Simulation summary

* YLuO3 (space group P3m1), P3m1 order with 17% unlike pairs: MACE-MPA-0 (machine-learned potential) V/N 13.3 Å³ per atom
* Cs2RbMnF6 (space group I4/mmm): DFT-r2SCAN maximum spin magnetic moment on a single atom 3.740 Bohr magnetons
* AuNiPdSb (space group P3m1): DFT-PBEsol ΔH_f 0.07 eV atom⁻¹
* Ba2NbSnO6 (space group P4/mmm), (001)-plane biaxial strain: -0.75%: PET-MAD-S 1.6 (machine-learned potential) ΔE vs. the undeformed cell 1.595 meV atom⁻¹, mean in-plane normal stress in the tension-positive convention -2.471 GPa
* ZrWN2 (space group R-3m): MACE-MPA-0 (machine-learned potential) V/N 11.2 Å³ per atom
* LaGa2Al2 (space group I4/mmm): DFT-PBE (remark: doubtful) electronic density of states near the Fermi level (within about 0.2 eV) 0.417 states/eV per atom
* Ga2NP (space group R-3m): DFT-PBEsol ΔH_f 0.08 eV atom⁻¹
* HfTi3O8 (space group C2/m), [001] axis strained uniaxially by -1.5%: optB86b-vdW (remark: doubtful) CBM effective mass 0.95 m0
* SnCoZr2Ge3 (space group Cmcm): DFT-PBE V/N 18.3 Å³ per atom
* Mg2SnO3 (space group Immm), on the lattice of Mg2ZnO3: DFT-PBE average nearest-neighbor distance ⟨d_NN⟩ 2.006 angstrom, mean distance between the tin site and the 6 closest atoms 2.292 angstrom
* In3GaAs4 (space group P3m1): MACE-MPA-0 (machine-learned potential) compression modulus 53 GPa
* WC-type molybdenum phosphide, (0001)-plane biaxial strain: +1.2%: DFT-r2SCAN electronic density of states near the Fermi level (within about 0.2 eV) 0.404 states/eV per atom, ⟨v_F⟩ 6.022 10⁵ m/s, ΔE vs. the undeformed cell 4.940 meV atom⁻¹, mean in-plane normal stress in the tension-positive convention 4.661 GPa
* wurtzite zinc(II) selenide (space group P63mc), (10-10)-plane biaxial strain: -1.2%: PBEsol+D3 theoretical bandgap energy 1.59 eV [experimental value: unstrained ZnSe (wurtzite, P63mc): band gap 2.8 eV (0 K, direct)]
* CoAl5 (space group P4/mmm): DFT-PBE electronic density of states near the Fermi level (within about 0.2 eV) 0.435 states/eV per atom, direction-averaged ω_p 6.564 eV, Drude ħω_p (ab-plane component) 7.044 eV, bare c-axis plasma frequency ω_p,c 5.477 eV, (ρλ)_avg over directions 9.341 10⁻¹⁶ Ω m², basal-plane ρλ 8.499 10⁻¹⁶ Ω m²
* anatase titania (space group I41/amd): DFT-PBEsol mass density 3.896 g/cc, average nearest-neighbor distance ⟨d_NN⟩ 1.930 angstrom, unit-cell parameter a 3.773 angstrom, length of lattice vector c 9.564 angstrom, shortest interatomic distance involving Ti 1.930 angstrom [experimental value: density 3.894 g/cm³ (anatase, 298 K), a = 3.787, c = 9.547 Å (powder X-ray diffraction)]
* Ba2InNbO6 (space group P4/mmm): DFT-PBE V/N 14.8 Å³ per atom